{"compound": "O5V2", "space_group": "P-1, No. 2", "method": "rev-vdW-DF2", "CBM effective mass [m₀]": 2.88}
{"compound": "RbK2Cu3P2", "space_group": "R-3m", "system": "+1.5% uniaxial strain along [11-20]", "method": "HSE06", "calculated direct gap Eg,dir [eV]": 2.053, "ΔE vs. the undeformed cell [meV atom⁻¹]": 0.436, "uniaxial stress (+ tensile, − compressive) [GPa]": 0.377}
{"compound": "CoFe3Mn", "space_group": "I4mm, No. 107", "method": "PBEsol", "formation energy per atom [eV atom⁻¹]": 0.03}
{"compound": "ordered ZnTe0.5Se0.5", "space_group": "P-4m2, No. 115", "method": "HSE06", "volume per atom [A^3/atom]": 26.0}
{"compound": "In2Nb3Zn", "space_group": "P4/mmm, No. 123", "system": "at p = 6 GPa", "method": "PBEsol+DMFT", "largest screened d-shell local moment in the paramagnetic phase [μB]": 0.098, "instantaneous d-shell moment (maximum over sites) [μB]": 1.736, "quasiparticle mass renormalisation": 1.118}
{"compound": "C3H3ClN2O3", "space_group": "P21/m, No. 11", "method": "HSE06+D3", "CBM effective mass [m₀]": 3.90}
{"compound": "SiH8", "space_group": "I-4m2", "system": "at 2 GPa", "method": "evGW@r²SCAN", "calculated direct gap Eg,dir [eV]": 11.69}
{"compound": "AlAsSeZn", "space_group": "R3m, No. 160", "method": "AFQMC", "cohesive energy (E_coh) [eV atom⁻¹]": 3.378}
{"compound": "AgTi", "space_group": "Pm-3m, No. 221", "method": "AM05", "bulk modulus B0 [GPa]": 123}
{"compound": "hcp Al", "measured": "Al (Fm-3m): volume = 16.60 Å³/atom (diffraction)", "method": "HSE06", "remark": "doubtful: the k-mesh, or the interpolation on it, may be too coarse", "volume per atom [A^3/atom]": 16.4}
{"compound": "BBi2K3", "space_group": "C2/c, No. 15", "method": "PBEsol", "orientationally averaged effective hole mass (harmonic average) [m₀]": 0.533}
{"compound": "CaCu3Si2", "space_group": "P6/mmm", "method": "BEEF-vdW", "near-Fermi-level density of states (DOS, window half-width ≈ 0.2 eV) [states/eV per atom]": 0.381}
{"compound": "ordered Ge0.5Si0.5O2", "space_group": "P-421m, No. 113", "system": "+1.6% biaxial strain parallel to (100)", "method": "GW (G₀W₀@PBE)", "calculated band gap [eV]": 5.12}
{"compound": "GeSi4", "space_group": "I41/amd", "method": "HSE06", "bulk modulus B0 [GPa]": 93}
{"compound": "CaCu", "space_group": "Pm-3m, No. 221", "method": "mBEEF", "formation energy per atom [eV atom⁻¹]": -0.04}
{"compound": "B3V2Zr2", "space_group": "C2/m, No. 12", "system": "(010)-plane biaxial strain: +2%, cell clamped out of plane", "method": "r2SCAN", "near-Fermi-level density of states (DOS, window half-width ≈ 0.2 eV) [states/eV per atom]": 0.617, "ΔE vs. the undeformed cell [meV atom⁻¹]": 10.67, "average in-plane normal stress (+ tensile, − compressive) [GPa]": 6.025}